First-principles data

| crystal | space group | system | method | remark | result | measured |
|---|---|---|---|---|---|---|
| SiGe5N8 | Cc | O substituting for N (site 6 of 8), 1 in 16 | r2SCAN meta-GGA | - | substitution energy -0.02 eV | - |
| SrH4O3 | Pmc2_1 | yttrium replacing strontium, 1 in 4 | PBE+D3(BJ) | doubtful | net spin moment of the cell 0.469 μB; largest spin moment on one atom 0.017 μB | - |
| aluminum(III) oxide | R3m | (11-20) slab, 4.5 Å film | SCAN | - | ionization energy 6.67 eV | - |
| TiSn2S3Se3 | R3 | - | r2SCAN+D3(BJ) | - | volume 23.7 Å³ per atom | - |
| ThWB4 | Cmmm | lanthanum replacing thorium, 1 in 4 | DFT (PBEsol) | - | density of states within about 0.4 eV of the Fermi level 0.281 states/eV per atom | - |
| CoCu2 | C2/m | (100) surface, 18.4 Å film | MEAM (force field) | - | surface energy 1.49 J/m² | - |
| Sb4Se3Te3 | Cm | two-dimensional (2D) nanosheet, 2 layers | r2SCAN+D3(BJ) | doubtful | ionization energy 5.15 eV | - |
| HfSiO4 | I41/amd | - | DFT (PBE) | - | formation energy -3.20 eV per atom | formation enthalpy = -2050.6 kJ/mol (hafnon (zircon structure), 298 K, drop solution calorimetry) |
| GeAsSe | Pnna | two-dimensional (2D) nanosheet, 2 layers | HSE06@PBE | - | ionization energy 6.11 eV | - |
| orthorhombic lanthanum orthotantalate | - | nitrogen replacing oxygen (site 3 of 4), 1 in 16 | MACE-MPA-0 (machine-learned potential) | - | substitution energy 4.55 eV | - |
| SnSi2Ge3 | Pmn21 | - | SevenNet-l3i5 (machine-learned potential) | - | shear modulus (Hill average) 28.90 GPa; Young's modulus (Hill average) 75.63 GPa; Poisson's ratio (Hill average) 0.308; Vickers hardness (empirical estimate) 4.365 GPa; longitudinal speed of sound in a polycrystal 4.819 km/s; transverse speed of sound in a polycrystal 2.537 km/s | - |
| PtSn4-type IrSn4 | - | - | DFT (PBE) | - | density of states within about 0.2 eV of the Fermi level 0.406 states/eV per atom | - |
| SnGeSe2 | R3m | (11-20) slab, 8.2 Å film | SevenNet-l3i5 (machine-learned potential) | - | surface energy 0.16 J/m² | - |
| L12 Fe3Pt | - | (111) slab, 8.5 Å film | DFT (PBEsol) | - | magnetic moment 2.14 μB per atom | - |
| rock-salt ZnO | Fm-3m | neutral Li interstitial, 32-atom cell | r2SCAN meta-GGA | - | calculated widest gap near the Fermi level 1.498 eV; calculated gap between filled and empty levels 0.000 eV | undoped ZnO (phase not stated): band gap = 3.2 eV (probably optical gap) |
| NbWSSe3 | P3m1 | arsenic replacing sulfur, 1 in 4 | PET-OMAD-S (machine-learned potential) | doubtful: it includes the strain energy of another functional's geometry | substitution energy 1.52 eV | - |
| Ba2ZnSb2 | C2/c | mercury replacing zinc, 1 in 6 | HSE06@PBE | - | calculated widest gap near the Fermi level 0.618 eV; calculated gap between filled and empty levels 0.618 eV | - |
| Mo6MnFeAl4 | I4mm | - | revTPSS | - | magnetic moment 0.07 μB per atom | - |
| Ge2Sb2Se3S2 | Cm | - | r2SCAN+rVV10 | doubtful: it includes the strain energy of another functional's geometry | formation energy -0.21 eV per atom | - |
| Ge5Si3 | Cm | Al substituting for Ge (site 3 of 5), 1 in 20 | DFT (PBE) | - | lattice constant a 14.86 Å; lattice constant b 3.973 Å; lattice constant c 6.894 Å; mean distance from the doped site to its 4 nearest neighbours 2.455 Å; change in volume per atom 0.211 % | - |
| Li2AgSn2 | I4_1/amd | (001) slab, 19.8 Å film | PBE+D3(BJ) | - | density of states within about 0.2 eV of the Fermi level 0.379 states/eV per atom | - |
| 2H-SiGe | - | (10-10) slab, 6.8 Å film, hydrogen-capped | AM05 | - | electron affinity 3.29 eV | - |
| NbWTa2S6Se2 | Pm | - | r2SCAN meta-GGA | doubtful: it includes the strain energy of another functional's geometry | formation energy -1.03 eV per atom | - |
| Zn3InAl6 | P1 | - | DFT (PBEsol) | - | density 4.711 g/cm³; mean distance to the nearest neighbour 2.756 Å; lattice constant a 5.036 Å; lattice constant b 5.585 Å; lattice constant c 6.493 Å; mean distance from Zn to its 12 nearest neighbours 2.862 Å | - |
| YSc4N5 | R-3m | - | HSE06 hybrid DFT | - | calculated widest gap near the Fermi level 0.840 eV; calculated gap between filled and empty levels 0.840 eV | - |
| PdSn4 | Ccce | - | WC | doubtful: it includes the strain energy of another functional's geometry | formation energy -0.27 eV per atom | formation enthalpy = -135 kJ/mol |
| VAsBr | P3m1 | two-dimensional (2D) nanosheet, 2 layers | PBE+D3(BJ) | - | cleavage energy 0.70 J/m² | - |
| BiSb3Se2Te4 | - | sheet | DFT (PBE) | - | electron affinity 4.46 eV | - |
| CuPt-ordered Ga2PAs | - | (11-20) slab, 7.8 Å film | SCAN | - | ionization energy 5.39 eV | - |
| Al2PSb | R3m | (11-20) slab, 16.6 Å film | r2SCAN meta-GGA | - | surface energy 0.62 J/m² | - |
| cubic scandium(III) nitride | - | - | r2SCAN meta-GGA | - | volume 11.4 Å³ per atom | volume = 10.94 Å³/atom (diffraction) |
| ScSbSe2Te | R3m | - | PBE+D3(BJ) | - | lattice constant a 3.984 Å; lattice constant c 28.62 Å; density 5.728 g/cm³; mean distance to the nearest neighbour 2.791 Å; mean spacing of the layers 9.541 Å | - |